Simulation summary

| formula | space group | case | functional | remark | result | measured |
|---|---|---|---|---|---|---|
| BaK2HfSe3S | P1, No. 1 | - | DFT (PBEsol) | - | minimum optical phonon frequency ω_min at the Γ point (imaginary modes negative) 33.86 cm^-1; mean electronic dielectric constant ε∞ 4.575; isotropically averaged refractive index n(λ → ∞) 2.139 | - |
| Al3InAsBi3 | Pmm2, No. 25 | - | DFT (PBEsol) | - | arithmetic mean of the Voigt and Reuss shear moduli 23.11 GPa; Young's modulus (Voigt–Reuss–Hill average) 59.39 GPa; maximum phonon frequency at Γ (simulation cell) 318.1 cm^-1; alloy formation enthalpy from the Pmm2 parent compounds Al4AsBi3 and In4AsBi3 6.500 meV atom⁻¹; Poisson's ratio (Voigt–Reuss–Hill average) 0.285; isotropic aggregate VP 3.567 km s⁻¹ | - |
| Y2GeS | R-3m, No. 166 | - | PET-OMat-S (machine-learned potential) | - | cell volume per atom 23.5 Å3/atom | - |
| ZrTi2CuCd2 intermetallic | I4/mmm, No. 139 | - | MACE-MPA-0 (machine-learned potential) | - | formation enthalpy -0.02 eV atom⁻¹ | - |
| Cd3HgS2Te2 | P3m1 | -1% uniaxial strain along [0001] | DFT (PBEsol) | - | minimum optical phonon frequency ω_min at the Γ point (imaginary modes negative) 18.45 cm^-1 | - |
| HfNi2Si2 | I4/mmm | - | hybrid DFT (HSE06) | - | formation enthalpy -0.81 eV atom⁻¹ | - |
| Mg2YAg intermetallic | F-43m, No. 216 | - | DFT-LDA | - | c44 41.88 GPa; Poisson's ratio (Voigt–Reuss–Hill average) 0.309; isotropic aggregate VP 4.488 km s⁻¹; polycrystalline transverse sound velocity 2.360 km s⁻¹; Debye temperature from elastic constants 286.2 K | - |
| calcium silver germanide (CaAg3Ge) | P4mm, No. 99 | - | DFT (r2SCAN) | - | room-temperature resistivity 27.0 μΩ cm | - |
| rutile SnO2 | - | - | DFT (r2SCAN) | - | c33 436.2 GPa; c44 100.0 GPa; Poisson's ratio (Voigt–Reuss–Hill average) 0.295; isotropic aggregate VP 7.033 km s⁻¹; polycrystalline transverse sound velocity 3.794 km s⁻¹; Debye temperature from elastic constants 548.5 K | C33 = 449 GPa (single crystal, ultrasonic pulse superposition), C44 = 103 GPa (single crystal, ultrasonic pulse superposition), Poisson's ratio = 0.29 (298 K), longitudinal speed of sound = 7.062 km/s (rutile, 298 K, Hill average from single-crystal constants, ultrasonic pulse), transverse speed of sound = 3.4 km/s (cassiterite, mean value for mineral), Debye temperature = 570 K |
| chalcostibite CuSbS2 | - | uniaxial strain ∥ [100]: +1.2% | PET-OMat-S (machine-learned potential) | - | minimum optical phonon frequency ω_min at the Γ point (imaginary modes negative) 37.07 cm^-1 | - |
| Li2ZnSc2Se4S | Cm, No. 8 | - | DFT (PBEsol) | - | Debye temperature from elastic constants 194.6 K | - |
| Sn3ZnSe4 | Amm2 | on the lattice of Cd3ZnSe4 | DFT (r2SCAN) | - | N(E) within ~0.2 eV of EF 0.195 states/eV per atom | - |
| GaAlB2P4 | Cm, No. 8 | - | PET-MAD-S 1.6 (machine-learned potential) | - | arithmetic mean of the Voigt and Reuss shear moduli 83.44 GPa; Young's modulus (Voigt–Reuss–Hill average) 199.5 GPa; Poisson's ratio (Voigt–Reuss–Hill average) 0.196; Vickers hardness HV from an empirical formula 12.60 GPa; isotropic aggregate VP 8.265 km s⁻¹; polycrystalline transverse sound velocity 5.084 km s⁻¹ | - |
| Zn2STe | P3m1 | - | PBE0-1/3 | - | cell volume per atom 24.2 Å3/atom | - |
| Li6BiSb | Pmmn | 2 + 2 superlattice | WC | doubtful: it includes the strain energy of another functional's geometry | formation enthalpy -0.62 eV atom⁻¹ | - |
| Cd3Zn2Se3STe | Cm, No. 8 | uniaxial strain ∥ [010]: -1% | hybrid DFT (HSE06) | - | minimum optical phonon frequency ω_min at the Γ point (imaginary modes negative) 34.92 cm^-1 | - |
| BiSBr | P3m1, No. 156 | - | SevenNet-0+D3(BJ) (machine-learned potential) | - | minimum optical phonon frequency ω_min at the Γ point (imaginary modes negative) 66.31 cm^-1 | - |
| strontium platinum hydride (SrPtH2) | R-3m, No. 166 | with the lattice vectors of BaPtH2 | SCAN+rVV10 | - | calculated direct band gap 1.835 eV | - |
| radium telluride (RaTe2) | C2/c, No. 15 | - | DFT (r2SCAN) | - | crystallographic density Dx 5.977 g/cm³; average nearest-neighbor distance 3.091 Å; a 10.96 Å; length of lattice vector b 5.424 Å; unit-cell parameter c 10.20 Å; lattice parameter β (conventional cell) 118.2 degrees | - |
| CsSbTe2 | R-3m | - | GW (G0W0@r2SCAN) | - | calculated direct band gap 1.772 eV | - |
| BeCdSi2P4 | I-4, No. 82 | - | DFT (PBEsol) | - | minimum optical phonon frequency ω_min at the Γ point (imaginary modes negative) 100.5 cm^-1; mean electronic dielectric constant ε∞ 10.75; average κL at 300 K 21.11 W m-1 K-1; phonon thermal conductivity perpendicular to the c-axis at 300 K 21.85 W m-1 K-1; κph ∥ c at 300 K 19.63 W m-1 K-1; mean phonon thermal conductivity κph at 300 K, excluding phonon-isotope scattering 22.15 W m-1 K-1 | - |
| sodium cadmium iridium hydride (NaCdIrH6) | F-43m, No. 216 | - | vdW-DF2 | - | calculated electronic band gap 3.48 eV | - |
| Ga2BSb3 | Imm2, No. 44 | - | DFT (r2SCAN) | - | minimum optical phonon frequency ω_min at the Γ point (imaginary modes negative) 60.03 cm^-1; average κL at 300 K 30.80 W m-1 K-1; mean phonon thermal conductivity κph at 300 K, excluding phonon-isotope scattering 31.51 W m-1 K-1 | - |
| Sr3SSe2 | P-3m1 | - | DFT-LDA | - | conduction-band effective mass 0.39 m0 | - |